| compound | space group | system | functional | remark | computed band gap [eV] | observed |
|---|---|---|---|---|---|---|
| Cu2CrS4 | I-42m, no. 121 | 2D sheet, 3 layers | r²SCAN-L | - | 0.33 | - |
| TlF3 | Pnma, no. 62 | (100) surface plane, 8.8 Å film | HSEsol | - | 2.74 | - |
| NbPd3Zn2 | P4/mmm, no. 123 | - | HSEsol | - | 0.00 | - |
| HfTa2TiSi2 | Pmc21 | - | DFT-HSE06 | - | 0.00 | - |
| Li2CaI4 | C2/m, no. 12 | (110) surface plane, 4.3 Å film | LAK | - | 4.04 | - |
| GaAl3As2P2 | Pm | - | HSE06@PBE | - | 2.13 | - |
| Cd5OS4 | I-4m2 | (100) surface, 6.1 Å film | DFT-HSE06 | doubtful: the cells may differ in a second way, such as a distortion that only some of them made, so their differences needn't come from the stated change | 1.96 | - |
| Y3Sc3RhSi2 | P-62m, no. 189 | - | DFT-HSE06 | - | 0.00 | - |
| RuPd2NiGe2 | P42/nmc, no. 137 | (100) surface plane, 3.7 Å film | DFT-HSE06 | - | 0.00 | - |
| Ti2V2W3 | R-3m, no. 166 | (10-11) surface plane, 7.5 Å film | DFT-r2SCAN | - | 0.00 | - |
| orthorhombic LaTiO3 | Pnma, no. 62 | (100) surface plane, 8.4 Å film | PBEsol+DMFT | - | 0.00 | bulk LaTiO3 (Pnma): band gap = 0.2 eV (300 K, optical conductivity) |
| Ni2Si | Fm-3m, no. 225 | (111) surface plane, 15.2 Å film | DFT-HSE06 | - | 0.00 | bulk Ni2Si (Pnma): band gap = 0 eV (metallic, no gap) |
| YScZnIn | F-43m, no. 216 | (110) surface plane, 7.5 Å film | DFT (LDA) | - | 0.00 | - |
| Mn3N2 | - | thin film exposing the (101) face, about 11 Å thick, with Fe for the outermost Mn | DFT-HSE06 | - | 0.00 | - |
| Ti3B4 | Immm, no. 71 | - | MS-PBEl | - | 0.00 | - |
| Cd2Ge2PBi3 | C2, no. 5 | - | DFT-r2SCAN | - | 0.00 | - |